First-principles data

SCAN gives BaFeCoAs2 (space group I-4m2) (+2% (001) biaxial strain) a density of electronic states g(E) within roughly 0.2 eV on either side of the Fermi level of 0.466 states/eV per atom. PW91 gives Ni2CuAl3 (space group P4mm) (+2.4% uniaxial deformation along [001], cell otherwise fixed) a density of electronic states g(E) within roughly 0.2 eV on either side of the Fermi level of 0.352 states/eV per atom, a strain energy of 4.260 meV atom⁻¹ and a uniaxial stress (tension positive) of 4.360 GPa. DFT (r2SCAN) gives calcite-type FeBO3 (space group R-3c) (no spin) a density of electronic states g(E) within roughly 0.2 eV on either side of the Fermi level of 0.880 states/eV per atom. vdW-DF predicts that CoPbH3 (space group Cmcm) has a density of electronic states g(E) within roughly 0.2 eV on either side of the Fermi level of 0.474 states/eV per atom. DFT (PBEsol) gives Fe2InP (space group P21) (-1.6% (100) biaxial strain) a density of electronic states g(E) within roughly 0.2 eV on either side of the Fermi level of 0.713 states/eV per atom, a near-E_F spin polarization of -62.39 %, a maximum site-projected spin moment of 1.430 μ_B, a strain energy of 3.625 meV atom⁻¹ and a mean in-plane stress σ_∥ (positive = tensile) of -2.682 GPa. SCAN predicts that Sr2FeCuO6 (space group Fm-3m) has a density of electronic states g(E) within roughly 0.2 eV on either side of the Fermi level of 0.325 states/eV per atom, a near-E_F spin polarization of -75.20 % and a maximum site-projected spin moment of 2.505 μ_B. GFN1-xTB (tight binding) gives Si2CGe (space group R3m) (-1.6% biaxial strain in the (0001) plane) a density of electronic states g(E) within roughly 0.2 eV on either side of the Fermi level of 0.154 states/eV per atom, an average electron speed at the Fermi level of 4.339 10⁵ m/s, a strain energy of 5.460 meV atom⁻¹ and a mean in-plane stress σ_∥ (positive = tensile) of -3.266 GPa. DFT (PBE) predicts that Li3Ag3SbAs (space group P3m1) has a density of electronic states g(E) within roughly 0.2 eV on either side of the Fermi level of 0.080 states/eV per atom. SCAN predicts that YAgGe (space group P-62m) (uniaxial strain ε = -3% along [11-20]) (remark: doubtful: the k-mesh, or the interpolation on it, may be too coarse) has a density of electronic states g(E) within roughly 0.2 eV on either side of the Fermi level of 0.122 states/eV per atom. DFT (PBEsol) gives TaW2 (space group Fmmm) (+2.4% uniaxial deformation along [001], cell otherwise fixed) a density of electronic states g(E) within roughly 0.2 eV on either side of the Fermi level of 0.453 states/eV per atom, an average electron speed at the Fermi level of 7.608 10⁵ m/s, a strain energy of 12.12 meV atom⁻¹ and a uniaxial stress (tension positive) of 9.783 GPa. DFT (PBE) gives AlAg (space group R-3m) a density of electronic states g(E) within roughly 0.2 eV on either side of the Fermi level of 0.359 states/eV per atom, a Voigt–Reuss–Hill shear modulus of 21.20 GPa, an aggregate Young's modulus Y (VRH) of 58.87 GPa, a total-energy difference E − E_P4/mmm of -26.94 meV atom⁻¹, a Poisson's ratio (Hill) of 0.389 and a longitudinal wave speed c_L in a polycrystal of 4.198 km/s. DFT (PBEsol) predicts that Ga3AlN2P2 (space group Cm) (-2.4% uniaxial deformation along [010], cell otherwise fixed) has a density of electronic states g(E) within roughly 0.2 eV on either side of the Fermi level of 0.051 states/eV per atom, a strain energy of 6.419 meV atom⁻¹ and a uniaxial stress (tension positive) of -5.527 GPa. DFT (PBE) predicts that PtF2 (space group P42/mnm) (remark: doubtful: the cells may be in different spin or electronic states, so their differences needn't come from the stated change) has a density of electronic states g(E) within roughly 0.2 eV on either side of the Fermi level of 0.705 states/eV per atom. DFT (PBEsol) gives Zr3Ti2N5 (space group C2/m) a density of electronic states g(E) within roughly 0.2 eV on either side of the Fermi level of 0.382 states/eV per atom. DFT (PBE) gives LuIn2Bi2As (space group P-6m2) (at 0.5 GPa) a density of electronic states g(E) within roughly 0.2 eV on either side of the Fermi level of 0.054 states/eV per atom. DFT-LDA gives Zr6CN3 (space group R3) (uniaxial strain ε = +0.75% along [0001]) a density of electronic states g(E) within roughly 0.2 eV on either side of the Fermi level of 0.625 states/eV per atom. DFT (r2SCAN) predicts that NaAgSc2Te2Se2 (space group P4/mmm) ([110], [001] shear strain component = +3.6%) has a density of electronic states g(E) within roughly 0.2 eV on either side of the Fermi level of 0.222 states/eV per atom, a strain energy of 2.271 meV atom⁻¹ and a τ of 0.843 GPa. PBE+D3(BJ) gives TiReS3Te (space group P3m1) a density of electronic states g(E) within roughly 0.2 eV on either side of the Fermi level of 0.832 states/eV per atom. DFT (PBE) gives NiAs-type manganese antimonide (space group P63/mmc) (+1% (0001) biaxial strain) a density of electronic states g(E) within roughly 0.2 eV on either side of the Fermi level of 0.585 states/eV per atom, a near-E_F spin polarization of -2.36 %, a maximum site-projected spin moment of 3.280 μ_B, a strain energy of 1.102 meV atom⁻¹ and a mean in-plane stress σ_∥ (positive = tensile) of 1.124 GPa. Experiment gives unstrained MnSb (NiAs type, P63/mmc) an ordered moment of 3.3 μB (powder, for Mn, 293 K, magnetic form factor extrapolated to zero scattering vector, neutron diffraction). TPSS gives ferric vanadate (FeVO4) (space group Cmmm) a density of electronic states g(E) within roughly 0.2 eV on either side of the Fermi level of 0.522 states/eV per atom, a near-E_F spin polarization of -71.05 % and a maximum site-projected spin moment of 1.329 μ_B. Experimentally, FeVO4 (P-1) has an ordered moment of 4.51 μB (for Fe, the largest of three sites, along the ellipse's major axis, at 2 K, by neutron diffraction). DFT (PBEsol) predicts that ZrTaC2 (space group P4/mmm) (+1.6% (001) biaxial strain) has a density of electronic states g(E) within roughly 0.2 eV on either side of the Fermi level of 0.289 states/eV per atom, an average electron speed at the Fermi level of 7.452 10⁵ m/s, a strain energy of 12.02 meV atom⁻¹ and a mean in-plane stress σ_∥ (positive = tensile) of 10.16 GPa. PW91 predicts that BiRuFe2O6 (space group R3) (at 5 GPa) (remark: not the ground state) has a density of electronic states g(E) within roughly 0.2 eV on either side of the Fermi level of 0.624 states/eV per atom, a near-E_F spin polarization of -60.27 % and a maximum site-projected spin moment of 3.438 μ_B. DFT (r2SCAN) gives tungsten diphosphide (WP2) (space group Cmc21) a density of electronic states g(E) within roughly 0.2 eV on either side of the Fermi level of 0.169 states/eV per atom and a total-energy difference E − E_C2/m of -24.64 meV atom⁻¹. DFT (PBE) predicts that TiNbAlC (space group P-3m1) (uniaxial strain ε = +3.6% along [0001]) has a density of electronic states g(E) within roughly 0.2 eV on either side of the Fermi level of 0.309 states/eV per atom, a strain energy of 13.54 meV atom⁻¹ and a uniaxial stress (tension positive) of 8.430 GPa. RPBE gives BaMoO3 (space group Pm-3m) (on the lattice of BaBiO3) a density of electronic states g(E) within roughly 0.2 eV on either side of the Fermi level of 0.660 states/eV per atom. DFT-LDA gives W2PtNi (space group Pmmm) a density of electronic states g(E) within roughly 0.2 eV on either side of the Fermi level of 0.829 states/eV per atom and an average electron speed at the Fermi level of 3.466 10⁵ m/s. DFT (PBEsol) predicts that CsSn2PCl6 (space group P4/mmm) has a density of electronic states g(E) within roughly 0.2 eV on either side of the Fermi level of 1.441 states/eV per atom. LAK gives AuCuSn2 (space group P-3m1) (uniaxial strain ε = -1.5% along [0001]) a density of electronic states g(E) within roughly 0.2 eV on either side of the Fermi level of 0.285 states/eV per atom and an average electron speed at the Fermi level of 12.27 10⁵ m/s. rev-vdW-DF2 predicts that SnBiSbS4 (space group R3m) has a density of electronic states g(E) within roughly 0.2 eV on either side of the Fermi level of 0.481 states/eV per atom. DFT-LDA predicts that fluorite-type CoSi2 (space group Fm-3m) has a density of electronic states g(E) within roughly 0.2 eV on either side of the Fermi level of 0.332 states/eV per atom and an average electron speed at the Fermi level of 7.676 10⁵ m/s. DFT (PBEsol) gives Ni4GeSi3 (space group Pm) ((001) plane strained biaxially by +3%, remaining dimensions unchanged) a density of electronic states g(E) within roughly 0.2 eV on either side of the Fermi level of 0.286 states/eV per atom. r2SCAN+D3(BJ) gives GaAlNP (space group Pm) ([010], [100] shear strain component = +6.75%) a density of electronic states g(E) within roughly 0.2 eV on either side of the Fermi level of 0.053 states/eV per atom.